trigonal Sc<sub>3</sub>Ni<sub>8</sub>In (P3m1), neutral vacant scandium site (next to 12 Ni and 4 Sc), calculated in a cell of 36 atoms
functional: HSEsol
density of states within about 0.4 eV of the Fermi energy: 0.478 states/eV per atom

monoclinic HfZr<sub>2</sub>Cr<sub>2</sub>N<sub>5</sub> (100) (C2/m), 10.4 Å thick
functional: DFT-PBEsol
WF: 3.65 eV

tetragonal Fe<sub>25</sub>Ir<sub>2</sub> (I4/mmm), middle impurity pair
functional: DFT-PBEsol
density of states within about 0.4 eV of the Fermi energy: 1.571 states/eV per atom

orthorhombic Ag<sub>2</sub>SnSe<sub>3</sub> (010) (Fdd2), 12.8 Å thick
functional: DFT-PBEsol
calculated minimum direct band gap: 0.369 eV

rhombohedral ZnIn<sub>2</sub>S<sub>4</sub> (zinc indium sulfide) (R3m), 2D sheet, 1L
functional: r²SCAN+D3(BJ)
remark: doubtful
WF: 4.08 eV

monoclinic Nb<sub>2</sub>Ti<sub>3</sub>C<sub>5</sub> (100) (C2/m), 13.3 Å thick
functional: DFT (r2SCAN)
surface formation energy: 3.85 J/m2

tetragonal ordered Sn<sub>0.125</sub>Ge<sub>0.625</sub>Si<sub>0.25</sub> (I-4)
functional: hybrid DFT (HSE06)
calculated HOMO-LUMO gap: 0.829 eV

tetragonal Co<sub>2</sub>PdNi (I-4m2)
functional: PET-OMat-S (machine-learned potential)
lowest optical-branch frequency at the BZ center (negative for an imaginary mode): 147.0 cm^-1

tetragonal Ca<sub>2</sub>LaCu (P4mm), neutral vacant calcium site (13-fold site), 32 atoms per supercell, pure elements as reference
functional: DFT (LDA)
remark: doubtful: it includes the strain energy of another functional's geometry
defect formation energy: 1.30 eV

tetragonal Pt<sub>2</sub>NiAl<sub>3</sub> (P-4m2), palladium substituting for platinum, 1 out of 8
functional: PET-MAD-S 1.6 (machine-learned potential)
energy of substitution: 0.99 eV

Y3AsS2 (P-3m1), (10-10) surface, 6.8 Å film
functional: r²SCAN+rVV10
remark: doubtful
WF: 3.56 eV

PdLi2I6 (P-31m)
functional: r²SCAN+D3(BJ)
remark: doubtful
conduction-band effective mass: 1.67 m_e

tetragonal TiRu<sub>3</sub>Al<sub>2</sub> (P4/mmm)
functional: optB88-vdW
density of states within about 0.4 eV of the Fermi energy: 0.615 states/eV per atom

tetragonal ScPt<sub>2</sub>Zn (P4/mmm)
functional: OFR2
remark: doubtful: it includes the strain energy of another functional's geometry
formation energy: -0.97 eV/atom

rhombohedral Ba<sub>5</sub>Sr<sub>2</sub> (R-3m)
functional: SevenNet-0 (machine-learned potential)
lowest optical-branch frequency at the BZ center (negative for an imaginary mode): 34.92 cm^-1

tetragonal Ni<sub>12</sub>AgSn<sub>3</sub> (P4/mmm)
functional: MACE-MPA-0 (machine-learned potential)
K<sub>0</sub>: 167 GPa

cubic ScRh<sub>3</sub> (111) (Pm-3m), 9.0 Å thick
functional: hybrid DFT (HSE06)
calculated bandgap: 0.00 eV

cubic ScRhCoIn (F-43m)
functional: r²SCAN+SOC
density of states within about 0.4 eV of the Fermi energy: 0.397 states/eV per atom

monoclinic Fe<sub>5</sub>Co<sub>3</sub>B<sub>8</sub> (Cm)
functional: PET-OMat-S (machine-learned potential)
formation energy: -0.36 eV/atom

monoclinic ordered SnSe<sub>0.25</sub>Te<sub>0.75</sub> (010) (P2/c), 8.8 Å thick
functional: DFT (r2SCAN)
calculated minimum direct band gap: 0.520 eV

monoclinic SO<sub>3</sub> (sulfur trioxide) (P2<sub>1</sub>/c), nickel substituting for sulfur, 1 out of 8
functional: PBEsol+DMFT
max. long-lived d moment (PM state): 0.166 Bohr magnetons
maximum instantaneous local moment of a d shell: 1.290 Bohr magnetons

cubic ScHfIrPd (110) (F-43m), 11.5 Å thick
functional: r²SCAN+SOC
density of states within about 0.2 eV of the Fermi energy: 0.559 states/eV per atom

tetragonal lead titanate, arsenic substituting for titanium, 1 out of 8
functional: hybrid DFT (HSE06)
calculated HOMO-LUMO gap: 1.445 eV
total magnetic moment per cell: 1 Bohr magnetons
largest local spin magnetic moment μ<sub>spin</sub>: 0.163 Bohr magnetons

trigonal InGa<sub>5</sub>P<sub>3</sub>As<sub>3</sub> (P3m1), zinc substituting for indium, 1 out of 4
functional: DFT (r2SCAN)
energy of substitution: -0.04 eV

tetragonal Ta<sub>4</sub>NbW<sub>11</sub> (P-4m2), neutral vacant tantalum site (next to 8 W), 32 atoms per supercell, pure elements as reference
functional: DFT-PBEsol
defect formation energy: 4.67 eV

WZ indium arsenide
functional: hybrid DFT (HSE06)
calculated maximum gap around the Fermi energy: 0.408 eV
calculated HOMO-LUMO gap: 0.408 eV
measured: InAs (wurtzite, P63mc): band gap = 0.44 eV (nanostructure, 300 K, polarized photocurrent spectroscopy)

rhombohedral In<sub>3</sub>Ga<sub>4</sub>P<sub>7</sub> (R3m), silicon substituting for phosphorus (site 4 of 7), x_Si = 4.76%
functional: TASK
calculated maximum gap around the Fermi energy: 1.506 eV
calculated HOMO-LUMO gap: 0.000 eV

monoclinic PtNiZn<sub>3</sub> (001) (C2/c), 6.4 Å thick
functional: vdW-DF-cx
WF: 4.40 eV

monoclinic KGeF<sub>3</sub> (010) (P2<sub>1</sub>/m), 11.2 Å thick
functional: SOGGA
electron affinity: 1.69 eV

orthorhombic BaMgAuGa<sub>2</sub> (Imm2)
functional: MS-PBEl
density of states within about 0.2 eV of the Fermi energy: 0.479 states/eV per atom

Co3Ni2Ag (P-6m2), (11-20) surface, 6.4 Å film
functional: DFT-PBEsol
surface formation energy: 2.15 J/m2

hexagonal Sc<sub>3</sub>Hf<sub>3</sub>MnTeSe (P-6)
functional: DFT-PBEsol
theoretical density: 8.776 g/cm3
average nearest-neighbor distance ⟨d<sub>NN</sub>⟩: 2.721 angstrom
lattice parameter a: 7.572 angstrom
cell length c: 3.551 angstrom
avg. distance from Te to its 9 NNs: 2.973 angstrom
avg. distance from Se to its 9 NNs: 2.874 angstrom